elemental iron (Fm-3m) was studied in DFT (PBEsol) (remark: doubtful), where its ν (Hill average) equals 0.245, its v$_L$ (polycrystal) equals 7.871 km/s, its v$_t$ (polycrystal) equals 4.573 km/s and its θ$_D$ from the mean sound velocity equals 704.2 K. As measured, Fe (Im-3m) has a Poisson's ratio of 0.29 (polycrystal, 295 K) and a longitudinal speed of sound of 5957 m/s (293 K). As measured, Fe (α, Im-3m) has a transverse speed of sound of 3.24 km/s (298 K) and a Debye temperature of 470 K (bulk).
Within DFT (PBEsol), face-centered cubic metallic lithium is found to have a ν (Hill average) of 0.316. Measurements on Li (Im-3m) find a Poisson's ratio of 0.381 (acoustic pulse-echo).
delta-titanium mononitride was studied in DFT (PBEsol), where its ν (Hill average) equals 0.241, its v$_L$ (polycrystal) equals 10.00 km/s, its v$_t$ (polycrystal) equals 5.839 km/s and its θ$_D$ from the mean sound velocity equals 917.2 K. Experiment gives it a Poisson's ratio of 0.19 (polycrystal, 298 K), a longitudinal speed of sound of 9.4 km/s (Brillouin scattering), a transverse speed of sound of 5.72 km/s (Brillouin scattering) and a Debye temperature of 636 K (B1, calorimetric, computed per mole of metal atoms only, low-temperature specific heat).
Within DFT (PBEsol), cubic cadmium(II) selenide (F-43m) is found to have a ν (Hill average) of 0.365, a v$_L$ (polycrystal) of 3.611 km/s, a v$_t$ (polycrystal) of 1.666 km/s and a θ$_D$ from the mean sound velocity of 183.5 K. In the lab, CdSe (P63mc) shows a Poisson's ratio of 0.37, a longitudinal speed of sound of 3.57 km/s (single crystal, low temperature, resonant Brillouin scattering), a transverse speed of sound of 1.622 km/s (polycrystal, 295 K, ultrasonic pulse-echo) and a Debye temperature of 181 K.
BaTaO3 (Pm-3m) was studied in DFT (PBEsol), where its ν (Hill average) equals 0.287, its v$_L$ (polycrystal) equals 6.043 km/s, its v$_t$ (polycrystal) equals 3.303 km/s and its θ$_D$ from the mean sound velocity equals 459.3 K.
rock salt lead(II) telluride was studied in DFT (PBE), where its ν (Hill average) equals 0.245, its v$_L$ (polycrystal) equals 2.995 km/s, its v$_t$ (polycrystal) equals 1.741 km/s and its θ$_D$ from the mean sound velocity equals 175.1 K. Measurements on it find a Poisson's ratio of 0.28 (300 K, from measured sound speeds, ultrasonic pulse-echo), a longitudinal speed of sound of 2910 m/s (rock-salt, ultrasonic), a transverse speed of sound of 1.61 km/s (300 K, ultrasonic pulse-echo) and a Debye temperature of 125 K (cubic, single crystal).
Within WC, rock salt hafnium mononitride (Fm-3m) is found to have a ν (Hill average) of 0.255, a v$_L$ (polycrystal) of 6.048 km/s, a v$_t$ (polycrystal) of 3.466 km/s and a θ$_D$ from the mean sound velocity of 508.1 K. Measurements on it find a Poisson's ratio of 0.25 (cubic) and a Debye temperature of 291 K (NaCl type, 298 K, diffraction, X-ray Debye-Waller factors).
Within DFT (PBEsol), fcc scandium is found to have a ν (Hill average) of 0.296, a v$_L$ (polycrystal) of 5.287 km/s, a v$_t$ (polycrystal) of 2.845 km/s and a θ$_D$ from the mean sound velocity of 329.7 K. Experimentally, Sc (P63/mmc) has a longitudinal speed of sound of 5.57 km/s (polycrystal, transducer transit time) and a transverse speed of sound of 3.07 km/s. Experimentally, Sc (α, P63/mmc) has a Poisson's ratio of 0.28 and a Debye temperature of 345.3 K (0 K, calorimetric).
BiO$_3$Rb (Pm-3m) was studied in DFT-LDA, where its ν (Hill average) equals 0.191, its v$_L$ (polycrystal) equals 5.104 km/s, its v$_t$ (polycrystal) equals 3.156 km/s and its θ$_D$ from the mean sound velocity equals 417.1 K.
Within DFT-LDA, FeTa (Pm-3m) is found to have a ν (Hill average) of 0.378, a v$_L$ (polycrystal) of 4.957 km/s, a v$_t$ (polycrystal) of 2.194 km/s and a θ$_D$ from the mean sound velocity of 310.0 K.
O$_8$SiSnZn$_4$ (F-43m) was studied in rigid-ion Morse (force field), where its ν (Hill average) equals 0.349, its v$_L$ (polycrystal) equals 6.062 km/s, its v$_t$ (polycrystal) equals 2.918 km/s and its θ$_D$ from the mean sound velocity equals 446.4 K.
B$_3$LiMg$_4$N$_6$ (Im-3m) was studied in PET-OMat-S (machine-learned potential), where its ν (Hill average) equals 0.273, its v$_L$ (polycrystal) equals 8.115 km/s, its v$_t$ (polycrystal) equals 4.538 km/s and its θ$_D$ from the mean sound velocity equals 684.5 K.